1. TaPd$_2$ (space group No. 71), -0.75% strain applied along the [001] axis: PET-OMat-S (machine-learned potential) lowest zone-centre optic mode frequency (negative when imaginary) 113.2 1/cm
2. MgSnO$_3$ (magnesium metastannate) (space group No. 62), at the lattice parameters of CdSnO$_3$: SevenNet-l3i5 (machine-learned potential) lowest zone-centre optic mode frequency (negative when imaginary) -114.9 1/cm
3. Ga$_4$Te$_3$Se (space group No. 6), strained +4.5% in shear between [100] and [010]: PET-OMat-S+D3(BJ) (machine-learned potential) lowest zone-centre optic mode frequency (negative when imaginary) 43.76 1/cm
4. TaRu2Cu (space group I-4m2): PBEsol lowest zone-centre optic mode frequency (negative when imaginary) 108.2 1/cm
5. BaPdSnSi$_2$ (space group No. 107), strained +3% in shear between [001] and [110]: HSE06 lowest zone-centre optic mode frequency (negative when imaginary) 86.51 1/cm
6. NaSr2LaTe4 (space group P2/m): r²SCAN lowest zone-centre optic mode frequency (negative when imaginary) 48.42 1/cm
7. Pt3SeS5 (space group R3): optB88-vdW lowest zone-centre optic mode frequency (negative when imaginary) 108.0 1/cm
8. Li$_2$CdI$_4$ (space group No. 111), biaxially strained by +1.2% in the (001) plane: PBEsol lowest zone-centre optic mode frequency (negative when imaginary) 37.52 1/cm, mean high-frequency relative permittivity 3.857, zero-frequency electronic refractive index (directional average) 1.964, birefringence n$_∥$ − n$_⊥$ relative to the optic axis -0.006
9. CdGa$_4$P$_4$Se (space group No. 160): r²SCAN lowest zone-centre optic mode frequency (negative when imaginary) 37.36 1/cm
10. Li$_3$Tl$_2$Br$_5$ (space group No. 12): r²SCAN lowest zone-centre optic mode frequency (negative when imaginary) 28.85 1/cm, mean high-frequency relative permittivity 3.683, zero-frequency electronic refractive index (directional average) 1.919
11. MnFe$_3$Ni$_2$Ge$_2$ (space group No. 69): r²SCAN lowest zone-centre optic mode frequency (negative when imaginary) 104.8 1/cm
12. SrCo$_3$Ga$_2$ (space group No. 191): PET-OMat-S (machine-learned potential) lowest zone-centre optic mode frequency (negative when imaginary) 54.28 1/cm
13. Sr$_2$Ag$_2$PAs (space group No. 187), at 2 GPa: PBEsol lowest zone-centre optic mode frequency (negative when imaginary) 57.03 1/cm
14. MgZnIn$_2$F$_6$ (space group No. 225): PBEsol lowest zone-centre optic mode frequency (negative when imaginary) 46.27 1/cm, mean high-frequency relative permittivity 3.896, zero-frequency electronic refractive index (directional average) 1.974, birefringence n$_∥$ − n$_⊥$ relative to the optic axis 0.000
15. Cs$_2$AgAs (space group No. 63), biaxially strained by +3% in the (001) plane: r²SCAN+D4 lowest zone-centre optic mode frequency (negative when imaginary) 35.98 1/cm, mean high-frequency relative permittivity 6.220, zero-frequency electronic refractive index (directional average) 2.494
16. CaZn$_3$S$_4$ (space group No. 38): SevenNet-0 (machine-learned potential) lowest zone-centre optic mode frequency (negative when imaginary) 62.31 1/cm
17. Rb$_2$CuBr$_3$Cl (space group No. 38), at the lattice parameters of Rb$_2$AgBr$_3$Cl: MACE-MPA-0 (machine-learned potential) lowest zone-centre optic mode frequency (negative when imaginary) 39.26 1/cm
18. In$_2$BNP$_2$ (space group No. 8): r²SCAN lowest zone-centre optic mode frequency (negative when imaginary) 77.97 1/cm
19. rhombohedral aluminum carbide (space group No. 166), strained +1.8% in shear between [0001] and [11$\bar{2}$0]: r²SCAN lowest zone-centre optic mode frequency (negative when imaginary) 177.5 1/cm, mean high-frequency relative permittivity 7.245, zero-frequency electronic refractive index (directional average) 2.692; vs measured: unstrained Al4C3 (R-3m): refractive index = 2.7 (at 589 nm, single value)
20. SnS2 (space group Fd-3m): r²SCAN lowest zone-centre optic mode frequency (negative when imaginary) 63.65 1/cm, directionally averaged lattice thermal conductivity κ$_L$ at room temperature 6.487 W/m·K, Tr(κ$_L$)/3 at room temperature with zero isotopic mass variance 6.596 W/m·K; vs measured: SnS2 (P-3m1): thermal conductivity = 3.45 W/(m K) (nanostructure, 16 nm, in the basal plane, 295 K, microfabricated thermoelectric measurement platform)
21. ScZrTi$_2$P$_2$ (space group No. 107): PET-OMat-S (machine-learned potential) lowest zone-centre optic mode frequency (negative when imaginary) 161.7 1/cm
22. HfSe (space group No. 194), at the lattice parameters of TiSe: HISS lowest zone-centre optic mode frequency (negative when imaginary) 164.3 1/cm
23. YZr$_3$ (space group No. 25): MACE-MPA-0 (machine-learned potential) lowest zone-centre optic mode frequency (negative when imaginary) 68.92 1/cm
24. HfNbSi (space group No. 46): r²SCAN lowest zone-centre optic mode frequency (negative when imaginary) 123.5 1/cm